SevenNet-l3i5 (machine-learned potential) run on LaTiPd2Zn (space group I-4m2) finished: volume per atom = 20.2 Å³ per atom
PET-OMAD-S (machine-learned potential) run on ditin trioxide (space group P21/c), -1.5% (001) biaxial strain finished: volume per atom = 13.6 Å³ per atom
HSE12 run on Ti2NSb (space group R3m) finished: volume per atom = 14.1 Å³ per atom
HSE06 run on plumbic oxide (space group Pnnm), at p = 4.5 GPa (remark: doubtful) finished: volume per atom = 13.5 Å³ per atom; vs expt.: PbO2 (P42/mnm) at ambient pressure: volume 13.88 Å³/atom (diffraction)
PET-OMAD-S (machine-learned potential) run on HfTaC2 (space group Pmmn) finished: volume per atom = 11.5 Å³ per atom
MACE-MPA-0 (machine-learned potential) run on copper germanium sulphide (space group Imm2), -0.75% uniaxial deformation along [010] finished: volume per atom = 18.6 Å³ per atom
MACE-MPA-0 (machine-learned potential) run on Ba2Cu3Ga (space group Pmm2) finished: volume per atom = 26.2 Å³ per atom
r2SCAN+D3(BJ) run on SiCl3Br (space group Pmn21) finished: volume per atom = 30.0 Å³ per atom
PBEsol+U run on MgBeZn2O4 (space group P3m1) finished: volume per atom = 10.3 Å³ per atom
r²SCAN run on MoSi2-type Ti2Pd (space group I4/mmm) finished: volume per atom = 16.0 Å³ per atom; vs expt.: volume 16.00 Å³/atom (diffraction)
PBEsol run on Cd2Ga2O5 (space group R3m) finished: volume per atom = 12.6 Å³ per atom
PET-OMat-S+D3(BJ) (machine-learned potential) run on K4SnGeSe2Te2 (space group Pm) finished: volume per atom = 36.7 Å³ per atom